Q: What does LDA give for delafossite AgInO2 (space group R-3m) (+1.2% uniaxial strain along [1-100]) (remark: without LO-TO splitting)?
A: The highest zone-center phonon frequency is 624 cm-1.
In experiments on unstrained AgInO2 (3-layer polytype, R-3m), the highest zone-centre phonon is 614 cm⁻¹ (powder, Raman).

Q: What does HSE06 give for CaRuSi2 (space group P4/mmm)?
A: The elastic Debye temperature is 499.9 K.